HSE06 hybrid DFT predicts that Be1 Hg1 S2 in I-42d has a total magnetic moment per atom of 0.0 μB per atom.
r2SCAN+U predicts that Li2 Mn3 Ni1 O8 in R-3m has a total magnetic moment per atom of 0.5 μB per atom. As measured, LiNi0.5Mn1.5O4 (cation-ordered cubic spinel, P4332) has a saturation moment per atom of 0.4571 μB (powder, 2 K, VSM magnetization isotherm).
HSE06 hybrid DFT gives alumotantite (AlTaO4) a total magnetic moment per atom of 0.0 μB per atom.
r2SCAN meta-GGA gives Ni2 Si2 U1 in I4/mmm a total magnetic moment per atom of 0.0 μB per atom.
HSE06+D3 predicts that Bi2 Se2 Te1 in R3m has a total magnetic moment per atom of 0.0 μB per atom.
r2SCAN meta-GGA predicts that Au2 La4 O9 in Pbcn has a total magnetic moment per atom of 0.0 μB per atom.
r2SCAN meta-GGA predicts that Ba2 O13 Ti6 in C2/m has a total magnetic moment per atom of 0.0 μB per atom.
r2SCAN meta-GGA predicts that Cu2MgGeSe4 in I-42m has a total magnetic moment per atom of 0.0 μB per atom.
r2SCAN meta-GGA gives Cd1 Ni4 Yb1 in F-43m (remark: the magnetic order is undecided) a total magnetic moment per atom of 0.2 μB per atom.
r2SCAN meta-GGA predicts that As1 Ga1 Pd5 in P4/mmm has a total magnetic moment per atom of 0.0 μB per atom.
r2SCAN+U+rVV10 predicts that Ge2 Mo1 O6 in C2/c (remark: the magnetic order is undecided) has a total magnetic moment per atom of 0.2 μB per atom.
r2SCAN meta-GGA predicts that O3 Rb2 Te1 in P-3 has a total magnetic moment per atom of 0.0 μB per atom.